Simulation summary

CsSrH₃ (Pm3̄m) by DFT (r2SCAN) => volume 23.0 Å³/atom
NaCoGeO₄ (P2/m), nonmagnetic calculation by DFT (r2SCAN) => shear modulus 66 GPa, Young's modulus 164 GPa
rutile MoO₂ (P4₂/mnm) by r2SCAN+U => density 6.13 g/cm³, states at Fermi level 0.096 per eV per atom [lab value: MoO2 (monoclinic (distorted rutile), P21/c): density 6.5 g/cm³]
GdHfN₂ (R3̄m) by DFT (r2SCAN) => shear modulus 152.7 GPa, Young's modulus 371 GPa
BiGaO₃ (R3c) by hybrid DFT (HSE06) => magnetic moment 0.00 μB/atom
KBCl4 (P63) by DFT (PBE) => formation energy -1.36 eV/atom
AgCd₂GaS₄ (Pmn2₁) by hybrid DFT (HSE06) => volume 23.7 Å³/atom [lab value: volume 23.30 Å³/atom (293 K, diffraction)]
LiMn₂AlO₆ (R3) by r2SCAN+U => volume 8.9 Å³/atom
PrAuSn (P6₃mc) by DFT (r2SCAN) => density 9.92 g/cm³, energy above competing phases 13 meV/atom, states at Fermi level 0.14 per eV per atom
Ag₂ZnSnS₄ (I4̄2m) by r2SCAN+rVV10 => formation energy -0.47 eV/atom
MgHfO₃ (R3̄) by DFT (PBE) => volume 11.8 Å³/atom
Ca₂Pt₉B₅ (P6̄m2) by DFT (r2SCAN) => density 12.88 g/cm³, cohesive energy 5.95 eV/atom, states at Fermi level 0.355 per eV per atom
Dy₄Ir₇Sn₆ (Im3̄m) by DFT (r2SCAN) => density 13.58 g/cm³, energy above competing phases -36 meV/atom, states at Fermi level 0.32 per eV per atom
CeMgF₆ (P4₂/m) by the RPA on the volume (on PBEsol's orbitals) => volume by the RPA 12.29 Å³ per atom
MnGe₂ (I4/mcm) by DFT (r2SCAN) => bulk modulus 88 GPa
2H-AuAlO₂ by r2SCAN+rVV10 => magnetic moment 0.00 μB/atom
AcNpO4 (C2/c) by DFT (r2SCAN) => volume 15.7 Å³/atom
Li₂SrCaBi₂ (P3̄m1) by DFT (r2SCAN) => theoretical least direct gap 1.25 eV
Lu2SeF4 (R-3m) by r2SCANh => magnetic moment 0.00 μB/atom
SmPd₂Al₃ (P6/mmm) by DFT (PBE) => density 6.79 g/cm³, energy above competing phases -43 meV/atom, states at Fermi level 0.44 per eV per atom
BaBeSiO₄ (P2₁3) by DFT (r2SCAN) => density 4.14 g/cm³, energy above competing phases 12 meV/atom, cohesive energy 6.30 eV/atom
V₃B₂ (P4/mbm) by DFT (r2SCAN) => bulk modulus 270 GPa
CsTaB₂O₆ (Pmn2₁) by DD-r2SCANH with spin-orbit coupling => theoretical band gap 6.69 eV
L21 Ni₂VGa by r2SCAN+rVV10 => density 8.43 g/cm³, energy above competing phases 12 meV/atom, cohesive energy 4.76 eV/atom, states at Fermi level 0.71 per eV per atom